* V2AlSn2 in No. 64: DFT-PBE lattice parameter a 5.629 angstrom, lattice parameter b 18.85 angstrom, unit cell dimension c 6.756 angstrom
* FeNi2 in No. 65: EAM (force field) cell volume per atom 10.4 Å³/atom
* MgZnO2 in Cm, +2.4% uniaxial strain along [010], other dimensions held: TPSS electron effective mass 0.26 m₀
* Y2BiSbO7 in Imma, +5.4% shear strain between [001] and [010]: DFT-PBE average nearest-neighbour interatomic distance 2.125 angstrom, shortest Sb–neighbor distance in the first coordination shell 1.983 angstrom, first-shell Sb bond distance (max.) 2.023 angstrom
* cesium tetrachloromercurate in No. 4: DFT (LDA) (remark: doubtful: it relaxed to a cell whose proportions differ from the given one's by over 8%) cell volume per atom 31.6 Å³/atom; vs experiment: Cs2HgCl4 (Pnma): volume 35.76 Å³/atom (295 K, diffraction)
* orthorhombic SrSnO3 in Pnma: rigid-ion Morse (force field) cell volume per atom 13.4 Å³/atom; vs experiment: volume 13.07 Å³/atom (diffraction)
* VAlO3 in No. 155: DFT-PBEsol lattice parameter a 4.918 angstrom, unit cell dimension c 13.19 angstrom, crystallographic density D_x 4.542 g/cm^3, average nearest-neighbour interatomic distance 1.915 angstrom, shortest V–neighbor distance in the first coordination shell 1.957 angstrom, first-shell V bond distance (max.) 2.059 angstrom
* BST50 in No. 107: PET-OMAD-S (machine-learned potential) cell volume per atom 12.3 Å³/atom
* ordered Ga0.5Al0.5As in No. 156, (0001)-plane biaxial strain: +0.75%: HSE06@PBE calculated min. direct gap 1.444 eV
* HfSi5C6 in No. 156: DFT (LDA) hole conductivity effective mass (directional harmonic mean) 0.837 m₀
* InAlN2 in I-42d: r2SCAN+rVV10 calculated min. direct gap 1.693 eV; vs experiment: Al0.5In0.5N (alloy, wurtzite, P63mc): optical gap 2.56 eV (film, sputtered on sapphire, degenerate n-type 10^20-10^21 cm-3, Burstein-Moss shifted)
* Ba3Mg2Hf3As10 in No. 38, fixed Ba3Mg2Hf3Sb10 cell: AM05 calculated VBM–CBM gap 0.00 eV
* LaYLu2O6 in No. 164: DFT-PBE hole conductivity effective mass (directional harmonic mean) 1.219 m₀
* FePtNi6 in No. 123, uniaxially strained by +3% along [100]: DFT-PBEsol unit cell dimension c 6.991 angstrom, crystallographic density D_x 11.15 g/cm^3, average nearest-neighbour interatomic distance 2.450 angstrom, shortest Pt–neighbor distance in the first coordination shell 2.535 angstrom, first-shell Pt bond distance (max.) 2.576 angstrom, average transverse strain -1.044 %
* InGa4PSb4 in No. 160, (10-10)-plane biaxial strain: +3%: DFT-PBEsol electronic DOS in a window of about ±0.2 eV centered on the Fermi energy 0.086 states/eV per atom, strain energy per atom 14.82 meV/atom, direction-averaged in-plane stress σ_ip (positive for tension) 2.752 GPa
* CoNiSi4 in R-3m, -2.4% biaxial strain in the (11-20) plane, other dimensions held: DFT-PBE calculated VBM–CBM gap 0.00 eV